{"formula": "La2CN2O2", "sg": "No. 164", "xc": "TM", "remark": "doubtful", "m_e* [m_e]": 1.30}
{"formula": "BaSrZnAg", "sg": "No. 216", "xc": "MS2", "mean density of states in a window of roughly ±0.2 eV centred on E_F [states/eV per atom]": 0.859, "average Fermi velocity [10⁵ m/s]": 4.404}
{"formula": "YBiO2I2", "sg": "No. 99", "xc": "rVV10", "min. optical phonon freq. at Γ (imag. as negative) [cm⁻¹]": 48.13}
{"formula": "vanadium monoselenide", "sg": "No. 194", "xc": "PBEsol+DMFT", "remark": "not the ground state", "largest screened d-shell local moment in the paramagnetic phase [μB]": 2.949, "max. instantaneous d moment [μB]": 3.098}
{"formula": "Y3AlN", "sg": "No. 221", "case": "-1.6% biaxial strain in the (111) plane", "xc": "r2SCAN+rVV10", "mean density of states in a window of roughly ±0.2 eV centred on E_F [states/eV per atom]": 0.383, "energy difference ΔE with respect to the unstrained lattice [meV/atom]": 7.553, "average in-plane normal stress (+ tensile, − compressive) [GPa]": -3.600}
{"formula": "titanium orthosilicate", "sg": "No. 65", "xc": "DFT (PBEsol)", "formation enthalpy [eV atom⁻¹]": -2.93}
{"formula": "CaMg5Se6", "sg": "No. 8", "xc": "DFT (PBEsol)", "formation enthalpy [eV atom⁻¹]": -1.29}
{"formula": "KMg4Sb3", "sg": "No. 166", "case": "+3% biaxial strain in the (0001) plane", "xc": "r2SCAN meta-GGA", "calculated band gap E_g [eV]": 0.93}
{"formula": "WP2", "sg": "Cmc21", "case": "+6.75% shear strain between [010] and [100]", "xc": "rVV10", "mean density of states in a window of roughly ±0.2 eV centred on E_F [states/eV per atom]": 0.183}
{"formula": "rutile-type zirconium dioxide", "sg": "No. 136", "case": "+3% biaxial strain in the (001) plane", "experimental value": "unstrained ZrO2 (monoclinic, P21/c): smallest direct gap 5.3 eV (electron energy loss spectroscopy)", "xc": "HSE12s", "calculated smallest valence-to-conduction band gap at the same k-point [eV]": 5.394}
{"formula": "Cs2Mg3Zr2S8", "sg": "P-1", "xc": "DFT (PBEsol)", "remark": "without LO-TO splitting", "maximum zone-center phonon frequency (no LO-TO splitting) [cm⁻¹]": 390}
{"formula": "cadmium selenide", "sg": "No. 160", "case": "-2% uniaxial strain along [1-100]", "xc": "Stillinger-Weber (force field)", "remark": "without LO-TO splitting", "maximum zone-center phonon frequency (no LO-TO splitting) [cm⁻¹]": 262}